{"compound": "PdCo3Fe4", "space_group": "Im-3m, No. 229", "system": "under uniaxial strain of +3% in the [111] direction", "method": "EAM (force field)", "energy relative to the unstrained cell [meV/atom]": 8.467, "uniaxial stress, positive in tension [GPa]": 7.237}
{"compound": "HfNbTa4C4", "space_group": "C2/m, No. 12", "method": "MS2", "density of states within about 0.2 eV of the Fermi level [states/eV per atom]": 0.308}
{"compound": "rutile niobium(IV) oxide", "system": "at p = 6 GPa", "method": "HSE06", "calculated band gap [eV]": 0.00, "observed": "NbO2 (I41/a) at ambient pressure: band gap = 0.88 eV"}
{"compound": "beta-brass (ZnCu)", "space_group": "Pm-3m, No. 221", "system": "(110)-plane biaxial strain: -3.6%", "method": "SevenNet-l3i5 (machine-learned potential)", "volume [Å³ per atom]": 12.6, "observed": "unstrained ZnCu (Pm-3m): volume = 12.77 Å³/atom (diffraction)"}